Simulation summary

marcasite-type As2Co, +2% strain applied along the [100] axis / DFT-PBE / cell parameter a: 5.222 Å / lattice parameter b: 5.897 Å / lattice parameter c: 3.080 Å / density: 7.310 g/cm³ / nearest-neighbor distance averaged over all atoms: 2.361 Å / shortest Co–X distance (X in the first shell): 2.361 Å [observed: unstrained As2Co (orthorhombic, Pnnm): density 7.2 g/cm³]
AsCNb2 MAX phase / DFT-r2SCAN / cell parameter a: 3.345 Å / lattice parameter c: 11.87 Å / density: 7.875 g/cm³ / nearest-neighbor distance averaged over all atoms: 2.342 Å [observed: a = 3.31, c = 11.9 Å (MAX phase), density 8.025 g/cm³ (theoretical density from lattice parameters)]
Ca3ZnF8 (space group Cmmm), -2.4% biaxial strain in the (100) plane / DFT-PBEsol / cell parameter a: 7.204 Å / lattice parameter b: 6.986 Å / lattice parameter c: 6.716 Å / density: 3.317 g/cm³ / nearest-neighbor distance averaged over all atoms: 2.105 Å / shortest Ca–X distance (X in the first shell): 2.186 Å
Ti3Cu2Al2 (space group I4mm), -1.5% biaxial strain in the (001) plane / DFT-r2SCAN / cell parameter a: 2.822 Å / lattice parameter c: 25.65 Å / density: 5.277 g/cm³ / nearest-neighbor distance averaged over all atoms: 2.622 Å / shortest Ti–X distance (X in the first shell): 2.699 Å / maximum first-shell bond length around titanium: 2.866 Å
Rh4YZr (space group No. 216), at 15 GPa / DFT-PBEsol / cell parameter a: 7.211 Å / density: 10.48 g/cm³ / nearest-neighbor distance averaged over all atoms: 2.696 Å / average distance from the Rh site to its 6 nearest neighbors: 2.550 Å
Bi2Ge2SSeTe3 (space group No. 8), at 8 GPa / DFT-PBEsol / cell parameter a: 12.74 Å / lattice parameter b: 5.647 Å / lattice parameter c: 8.814 Å / density: 7.844 g/cm³ / nearest-neighbor distance averaged over all atoms: 2.681 Å / shortest Ge–X distance (X in the first shell): 2.408 Å
As2Ca3Hg3P (space group No. 174) / DFT-PBE / cell parameter a: 7.725 Å / lattice parameter c: 4.249 Å / density: 6.827 g/cm³ / nearest-neighbor distance averaged over all atoms: 2.971 Å
Co3Pd (space group No. 47) / DFT-PBEsol / cell parameter a: 2.571 Å / lattice parameter b: 3.480 Å / lattice parameter c: 5.178 Å / density: 10.15 g/cm³ / nearest-neighbor distance averaged over all atoms: 2.416 Å
MgSe2Sr (space group No. 123) / DFT-r2SCAN / cell parameter a: 4.211 Å / lattice parameter c: 5.950 Å / density: 4.248 g/cm³ / nearest-neighbor distance averaged over all atoms: 2.975 Å
CoNiRuSi6 (space group No. 156), at 15 GPa / DFT-PBE / cell parameter a: 3.759 Å / lattice parameter c: 9.416 Å / density: 5.580 g/cm³ / nearest-neighbor distance averaged over all atoms: 2.280 Å / shortest Si–X distance (X in the first shell): 2.229 Å / maximum first-shell bond length around silicon: 2.889 Å
Ba2ZrTiO6 (space group P4/mmm), +2% uniaxial strain along [001] / DFT-r2SCAN / cell parameter a: 5.759 Å / lattice parameter c: 4.209 Å / density: 6.064 g/cm³ / nearest-neighbor distance averaged over all atoms: 2.192 Å / shortest Ba–X distance (X in the first shell): 2.879 Å / maximum first-shell bond length around barium: 2.929 Å
Co8Mo3Ti (space group No. 115), (001)-plane biaxial strain: +2% / DFT-PBEsol / cell parameter a: 4.716 Å / lattice parameter c: 6.414 Å / density: 9.396 g/cm³ / nearest-neighbor distance averaged over all atoms: 2.419 Å / shortest Co–X distance (X in the first shell): 2.303 Å / maximum first-shell bond length around cobalt: 2.361 Å
HfN4Nb2Ti (space group No. 10), -1% strain applied along the [001] axis / DFT-PBEsol / cell parameter a: 5.353 Å / lattice parameter b: 3.086 Å / lattice parameter c: 5.329 Å / density: 9.355 g/cm³ / nearest-neighbor distance averaged over all atoms: 2.156 Å / shortest Ti–X distance (X in the first shell): 2.129 Å
CSTa2 (space group No. 166) / DFT-PBEsol / cell parameter a: 3.234 Å / lattice parameter c: 17.85 Å / density: 12.51 g/cm³ / nearest-neighbor distance averaged over all atoms: 2.287 Å / shortest C–X distance (X in the first shell): 2.169 Å / maximum first-shell bond length around carbon: 2.169 Å
Ga3PdSr (space group No. 63), +1% strain applied along the [100] axis / DFT-r2SCAN / cell parameter a: 6.493 Å / lattice parameter b: 10.40 Å / lattice parameter c: 5.991 Å / density: 6.622 g/cm³ / nearest-neighbor distance averaged over all atoms: 2.672 Å / shortest Pd–X distance (X in the first shell): 2.518 Å
O7TeZr4 (space group No. 25), +2.4% strain applied along the [010] axis / DFT-PBEsol / cell parameter a: 3.428 Å / lattice parameter b: 3.859 Å / lattice parameter c: 12.98 Å / density: 5.845 g/cm³ / nearest-neighbor distance averaged over all atoms: 2.109 Å / shortest O–X distance (X in the first shell): 1.971 Å
Mn4GaAlB4 (space group C2/m) / DFT-PBE / cell parameter a: 5.790 Å / lattice parameter b: 5.673 Å / lattice parameter c: 5.762 Å / density: 6.522 g/cm³ / nearest-neighbor distance averaged over all atoms: 2.006 Å / lattice parameter β (conventional cell): 104.6 degrees
Ag3AsSe3 (space group No. 161) / DFT-r2SCAN / cell parameter a: 11.38 Å / lattice parameter c: 8.962 Å / density: 6.304 g/cm³ / nearest-neighbor distance averaged over all atoms: 2.486 Å [observed: a = 11.299, c = 8.759 Å (diffraction)]
Co4HfSi4Zr (space group No. 12), (100)-plane biaxial strain: +2% / DFT-PBE / cell parameter a: 10.22 Å / lattice parameter b: 3.809 Å / lattice parameter c: 7.620 Å / density: 7.456 g/cm³ / nearest-neighbor distance averaged over all atoms: 2.385 Å / shortest Si–X distance (X in the first shell): 2.247 Å
white tin (Sn), (001)-plane biaxial strain: +1% / DFT-PBE / cell parameter a: 5.991 Å / lattice parameter c: 3.206 Å / density: 6.851 g/cm³ / nearest-neighbor distance averaged over all atoms: 3.101 Å / shortest Sn–X distance (X in the first shell): 3.101 Å / maximum first-shell bond length around tin: 3.206 Å [observed: unstrained Sn (white tin, I41/amd): density 7.28 g/cm³ (293 K); unstrained Sn (β-Sn, I41/amd): a = 5.83, c = 3.182 Å (polycrystal, matrix phase in melt-spun Sn-3.5Ag alloy, X-ray diffraction)]
Cs2TeBr3I3 (space group R3m) / DFT-PBEsol / cell parameter a: 8.032 Å / lattice parameter c: 19.37 Å / density: 4.668 g/cm³ / nearest-neighbor distance averaged over all atoms: 3.065 Å
Sc2Se2Te (space group R3m), -1% biaxial strain in the (0001) plane / PBE+D3(BJ) / cell parameter a: 3.841 Å / lattice parameter c: 28.53 Å / density: 5.130 g/cm³ / nearest-neighbor distance averaged over all atoms: 2.720 Å / shortest Te–X distance (X in the first shell): 2.794 Å / maximum first-shell bond length around tellurium: 2.794 Å
AlCu2InO4 (space group No. 166), +1% strain applied along the [0001] axis / DFT-PBEsol / cell parameter a: 3.050 Å / lattice parameter c: 34.91 Å / density: 5.899 g/cm³ / nearest-neighbor distance averaged over all atoms: 1.901 Å / shortest Cu–X distance (X in the first shell): 1.846 Å / maximum first-shell bond length around copper: 1.855 Å
NV (space group No. 194), (0001)-plane biaxial strain: +0.5% / DFT-PBE / cell parameter a: 2.765 Å / lattice parameter c: 10.57 Å / density: 6.165 g/cm³ / nearest-neighbor distance averaged over all atoms: 2.068 Å / shortest V–X distance (X in the first shell): 2.065 Å / maximum first-shell bond length around vanadium: 2.080 Å [observed: unstrained NV (Fm-3m): density 6.1 g/cm³ (given as specific gravity)]